First-principles data

Q: What does DFT (PBEsol) give for MgAl2P2 in P63/mmc?
A: The bulk modulus is 75 GPa.

Task: estimate the DFT (PBEsol) result for Fe2PtAu3Ir2 intermetallic in Pmmm, no. 47 (+1.6% biaxial strain in the (010) plane, other dimensions held).
Answer: density of states within about 0.2 eV of the Fermi level 1.009 states/eV per atom, spin polarisation near the Fermi level -49.68 %, largest spin moment on one atom 3.199 μB, energy relative to the unstrained cell 10.75 meV/atom and mean in-plane stress, positive in tension 7.157 GPa

Task: estimate the DFT (PBEsol) result for Au2GaSn2 intermetallic in Cmc21, no. 36 (+2.4% uniaxial strain along [010], other dimensions held).
Answer: density of states within about 0.2 eV of the Fermi level 0.258 states/eV per atom, energy relative to the unstrained cell 4.632 meV/atom and uniaxial stress, positive in tension 2.509 GPa

Task: estimate the rVV10 result for C20H46N2O2Zn2 in P-1, no. 2 (remark: doubtful: the cell isn't fully relaxed).
Answer: hole mass (harmonic mean over directions) 2.659 m_e

Q: What does hybrid DFT (HSE06) give for CdGa4As4Se in R3m, no. 160 (+3% uniaxial strain along [11-20], other dimensions held)?
A: The theoretical smallest direct gap is 0.887 eV, the energy relative to the unstrained cell is 7.631 meV/atom and the uniaxial stress, positive in tension is 3.538 GPa.

Task: estimate the PET-OMAD-S (machine-learned potential) result for Ag2ZnS2 (silver zinc sulfide) in P21/c, no. 14.
Answer: lowest optical phonon at the zone centre (negative if imaginary) -30.33 cm⁻¹

Q: What does MACE-MPA-0 (machine-learned potential) give for La2CdZnSb2O2 in P-4m2, no. 115 (remark: without LO-TO splitting)?
A: The highest zone-center phonon frequency is 391 cm⁻¹.

Task: estimate the PBEsol+U result for CrHfF6 (chromium hafnium fluoride) in I4/mmm, no. 139 (spins alternating (110) planes).
Answer: largest spin moment on one atom 3.742 μB

Q: What does OFR2 give for CoPdO3 in R3 (R3 order with 62% unlike pairs) (remark: doubtful: it includes the strain energy of another functional's geometry)?
A: The energy relative to the R-3 order is 24.77 meV/atom.

Task: estimate the DFT (PBEsol) result for InAlN2 (indium aluminum nitride) in P3m1, no. 156.
Answer: hole mass (harmonic mean over directions) 0.401 m_e

Q: What does MACE-MPA-0 (machine-learned potential) give for AgSn intermetallic in P6/mmm, no. 191?
A: The formation energy is 0.1 eV per atom.

Task: estimate the optB88-vdW result for RuAl2 intermetallic in Cmcm, no. 63.
Answer: density of states within about 0.2 eV of the Fermi level 0.422 states/eV per atom and energy relative to the Fddd structure 90.38 meV/atom

Q: What does RPA@r²SCAN give for Pd3Au2AgIn2 intermetallic in R3m, no. 160?
A: The formation energy is -0.4 eV per atom.

Task: estimate the r²SCAN+D3(BJ) result for PtIn2GeO6 in R3, no. 146 (+2.4% uniaxial strain along [0001]).
Answer: volume 12 Å³ per atom

Task: estimate the rVV10 result for Cr3HfCN3 in P4/mmm.
Answer: theoretical band gap 0.0 eV

Task: estimate the DFT (r2SCAN) result for GdPt3Ge (gadolinium platinum germanide) in P4mm, no. 99 (remark: without LO-TO splitting).
Answer: highest zone-center phonon frequency 298 cm⁻¹

Task: estimate the PET-OMat-S (machine-learned potential) result for MgAg4As2 (magnesium silver arsenide) in R-3m, no. 166.
Answer: volume 19 Å³ per atom

Task: estimate the DFT (PBEsol) result for Fe9Al2Ga in P-3m1.
Answer: net magnetic moment 1.7 μB per atom

Q: What does DFT (PBEsol) give for MgPd5Cd2 intermetallic in I4/mmm, no. 139 (remark: without LO-TO splitting)?
A: The highest zone-center phonon frequency is 272 cm⁻¹.

Task: estimate the hybrid DFT (HSE06) result for BaMg2P2 in I4/mmm.
Answer: formation energy -1.0 eV per atom

Task: estimate the DFT (r2SCAN) result for orthorhombic Ni2Si (-1.5% biaxial strain in the (100) plane).
Answer: lattice constant a 5.051 Å, lattice constant b 3.639 Å, lattice constant c 6.900 Å, density 7.618 g/cm³, mean distance to the nearest neighbour 2.274 Å and shortest distance from Si to its first shell of neighbours 2.252 Å
As measured, Ni2Si (orthorhombic Co2Si-type, Pnma) has a = 7.061, b = 4.992, c = 3.741 Å (300 K, Pbnm setting, powder x-ray diffraction, on the paper's own axes). As measured, unstrained Ni2Si (Pnma) has a density of 7.2 g/cm³ (290 K).

Task: estimate the MVS result for NaCaYF6 in P3.
Answer: mean electron effective mass 0.62 electron masses

Task: estimate the DFT (r2SCAN) result for Sc4In3N7 in I4/mmm (I4/mmm order with 19% unlike pairs).
Answer: energy relative to the I4mm order -15.10 meV/atom

Task: estimate the MACE-MPA-0+D3(BJ) (machine-learned potential) result for SrLu2HfO6 in R-3.
Answer: lowest optical phonon at the zone centre (negative if imaginary) 89.19 cm⁻¹